Calculated properties

Calculations on EuIn4Ni (space group Cmcm) with r²SCAN yield a states at the Fermi level per eV per atom of its element (Eu 5d) of 0.34, a states at the Fermi level per eV per atom of its element (Eu 4f) of 0.45, a states at the Fermi level per eV per atom of its element (Ni 3d) of 0.34, a states at the Fermi level per eV per atom of its element (In 5s) of 0.058 and a states at the Fermi level per eV per atom of its element (In 5p) of 0.22.

With r²SCAN, we obtain for In2ScY (space group Fm-3m) an absorption of a small sphere in water (400 to 700 nm) of 14 μm²/μm³ and an absorption of a small sphere in water (700 to 1350 nm) of 4.2 μm²/μm³.

With r²SCAN, we obtain for AuNi3Sn4Y2 (space group P-4m2) a mean Bader charge (Y) of 1.72 e, a mean Bader charge (Ni) of -0.65 e, a mean Bader charge (Au) of -1.09 e and a mean Bader charge (Sn) of -0.10 e.

With r2SCAN+rVV10, we obtain for CaIn2Te4 (space group Cccm) a bulk modulus of 29 GPa.

Calculations on Ga2LaNiPd (space group P4/nmm) with r²SCAN yield an energy of formation of -0.71 eV per atom.

Calculations on LaYS3 (lanthanum yttrium sulfide) (space group Pnma) with HSE06 yield a calculated band gap of 3.26 eV. Experiment gives LaYS3 (P21/m) a band gap of 2.0 eV (at an unstated temperature).

With r²SCAN, we obtain for LaCuAu2 (space group C2/c) a states at the Fermi level per eV per atom of its element (La 5d) of 1.01, a states at the Fermi level per eV per atom of its element (La 4f) of 0.11, a states at the Fermi level per eV per atom of its element (Cu 3d) of 0.12 and a states at the Fermi level per eV per atom of its element (Au 5d) of 0.063.

With r²SCAN, we obtain for N2NaNb (space group R-3m) an elastic constant (C11) of 424 GPa, an elastic constant (C12) of 87.9 GPa, an elastic constant (C13) of 38.0 GPa, an elastic constant (C33) of 206 GPa, an elastic constant (C44) of 57.6 GPa and an elastic constant (C14) of 2.3 GPa.

With r²SCAN, we obtain for Ca2Pd3PtSb4 (space group P-4m2) a field gradient Vzz (Ca) of 0.41 ×10²¹ V/m², a field gradient's asymmetry (Ca) of 0.41, a quadrupole coupling size (Ca) of 0.400 MHz and a highest NQR line (Ca) of 0.084 MHz.

With r²SCAN, we obtain for CuGaZn2 (space group P4/mmm) a resistivity times mean free path along worst axis of 13.2 ×10⁻¹⁶ Ω m².

Calculations on Tl4Pm3HoS8 (space group R-3m) with HSE06 (remark: 4f levels left out) yield a calculated band gap of 2.09 eV.

Calculations on MgCd2ZnTe4 (space group I-4) with r2SCAN+rVV10 yield a mean Bader charge (Mg) of 1.60 e, a mean Bader charge (Cd) of 0.61 e, a mean Bader charge (Zn) of 0.62 e and a mean Bader charge (Te) of -0.86 e.

Calculations on AuNb2Ta6 (space group C2/m) with r²SCAN yield a mean Bader basin volume (Ta) of 17.6 Å³, a mean Bader basin volume (Nb) of 16.3 Å³ and a mean Bader basin volume (Au) of 22.6 Å³.

With r²SCAN, we obtain for GeMn2Zn (space group P4/mmm) a resistivity times mean free path along worst axis of 28.0 ×10⁻¹⁶ Ω m².

Calculations on CaO5PbSi (space group C2/c) with r²SCAN yield a hole mass (at 13° from [10−1]) of 1.2 m_e, a hole mass (at 9° from [101]) of 2.4 m_e and a hole mass (along b) of 11 m_e.

With HSE06, we obtain for Ac4LiO8Pt (space group Cmmm) a calculated band gap of 1.61 eV.